Computed values

At the GGA-PBEsol level, CoPtNi2Si4 (Pm) shows a lattice constant a of 5.227 Å, a lattice constant b of 3.334 Å, a lattice constant c of 5.731 Å, a density of 8.043 g/cm³, a mean distance to the nearest neighbour of 2.288 Å and a β of the conventional cell of 90.35 °.
According to CHGNet 0.3.0 (machine-learned potential), SnGe9 (No. 44) (ε_[100] = +0.75%, uniaxial) has an energy relative to the unstrained cell of 0.060 meV/atom and a uniaxial stress, positive in tension of 0.097 GPa.
According to rSCAN, a sheet of MoTe2 (remark: doubtful: it includes the strain energy of another functional's geometry) has a formation energy of -0.30 eV per atom.
At the LDA level, Pt2MnSe3 (No. 164) shows a density of states within about 0.4 eV of the Fermi level of 0.353 states/eV per atom, a spin polarisation near the Fermi level of -40.02 % and a largest spin moment on one atom of 3.920 μB.
At the GW (G0W0@PBE) level, HfTi2SiO8 (No. 6) (ε_[010] = +3%, uniaxial) shows a theoretical band gap of 3.47 eV.
At the PET-OMat-S (machine-learned potential) level, KScGa8 (C2/m) shows a lowest optical phonon at the zone centre (negative if imaginary) of 35.97 cm⁻¹.
According to vdW-DF-cx, a sheet of Fe2PCl has a magnetic moment of 1.11 μB per atom.
At the GGA-PBE level, Mg3Cd3Mn2O8 (No. 25) (remark: not the ground state) shows a theoretical band gap of 0.00 eV.
According to GGA-PBE, Pb3S2Te (No. 164) has a lattice constant a of 4.376 Å, a lattice constant c of 10.73 Å, a density of 7.586 g/cm³ and a mean distance to the nearest neighbour of 3.060 Å.
At the GGA-PBE level, Tb3NiSi2 (No. 62) shows a formation energy of -0.73 eV per atom.
At the SevenNet-0 (machine-learned potential) level, PtZnSb2 (No. 164) shows a lowest optical phonon at the zone centre (negative if imaginary) of 26.12 cm⁻¹.
At the GGA-PBEsol level, Sr2PbZrO6 (No. 225) (under 2.5 GPa pressure) shows an electron effective mass of 0.38 electron masses.
According to SevenNet-l3i5+D3(BJ) (machine-learned potential), K2ClBr (No. 166) (+3% strain along [11-20], no Poisson relaxation) has an energy relative to the unstrained cell of 2.441 meV/atom and a uniaxial stress, positive in tension of 0.762 GPa.
In experiments on BaTiO3 (P4mm), the smallest direct gap is 3.13 eV (tetragonal, single crystal, 298 K, from k^2 extrapolation, optical absorption edge). At the PBEsol+U level, tetragonal perovskite BaTiO3 shows a theoretical smallest direct gap of 2.283 eV.
According to GGA-PBE, W4MnFeB4 (No. 83) has a magnetic moment of 0.38 μB per atom.
When SnO2 (P42/mnm) is measured, a = 4.737, c = 3.186 Å (tetragonal) and the density is 6.9 g/cm³ (cassiterite, average for mineral). At the GGA-PBEsol level, rutile SnO2 (No. 136) shows a lattice constant a of 4.773 Å, a lattice constant c of 3.217 Å, a density of 6.830 g/cm³ and a mean distance to the nearest neighbour of 2.067 Å.
According to r²SCAN, BaPbZrSnO6 (No. 99) (under 5 GPa pressure) (remark: doubtful) has a hole mass (harmonic mean over directions) of 1.720 m_e.
As measured, unstrained InBO3 (R-3c) has a refractive index of 1.7521 (along c, minimum-deviation prism). At the GGA-PBEsol level, calcite-type InBO3 (-1.5% equibiaxial strain in (0001), other strain components zero) shows a lowest optical phonon at the zone centre (negative if imaginary) of 140.0 cm⁻¹, a mean electronic relative permittivity of 3.632, a long-wavelength refractive index (mean over directions) of 1.906 and a birefringence (extraordinary less ordinary index) of -0.117.
According to PW91, a sheet of VSe2 (remark: doubtful) has a lowest optical phonon at the zone centre (negative if imaginary) of 134.8 cm⁻¹.
According to PBE+D3, rutile ZnF2 (P42/mnm) (+3% uniaxial strain along [001], other dimensions held) has an energy relative to the unstrained cell of 5.531 meV/atom and a uniaxial stress, positive in tension of 5.127 GPa.
According to LDA, Ba2H3NO6 (No. 189) has a theoretical smallest direct gap of 2.691 eV.
At the LDA level, a sheet of Cd2ZnCl6 (+2.4% biaxial strain in its plane) (remark: without LO-TO splitting) shows a highest zone-center phonon of 242 cm⁻¹.
Experimentally, unstrained Mn5Si3 (P63/mcm) has a band gap of 0 eV (metallic, no gap). At the r²SCAN level, Mn5Si3 (No. 193) (+3% equibiaxial strain in (0001), other strain components zero) shows a theoretical band gap of 0.00 eV.
According to AM05, LaSnScTiO6 (No. 216) (cell parameters taken from LaSnAlTiO6) has a theoretical smallest direct gap of 2.321 eV.